First-principles data

With r²SCAN, we obtain for NaLiGaGe [P-3m1, No. 164] an atomic volume of 19.2 Å³/atom. With r²SCAN, we obtain for YRuVO6 [P2/c, No. 13] an atomic volume of 11.3 Å³/atom. With r²SCAN, we obtain for FeNi2 [Immm, No. 71] an atomic volume of 10.9 Å³/atom. Calculations on AlGe3MoN5 [Pca21] with r²SCAN yield an atomic volume of 12.6 Å³/atom. Calculations on (CH6N3)(H2AsO4) [P21/c, No. 14] with HSE06+D3 yield an atomic volume of 9.3 Å³/atom. Experiment gives it a volume of 9.58 Å³/atom (295 K, diffraction). With r2SCAN+rVV10, we obtain for Bi2MnHfS6 [C2/m, No. 12] an atomic volume of 23.1 Å³/atom. Calculations on Mg3FeInN4 [P21/c, No. 14] with r²SCAN yield an atomic volume of 12.1 Å³/atom. With r²SCAN, we obtain for Cu2PdGeO5 [P-1, No. 2] an atomic volume of 10.6 Å³/atom.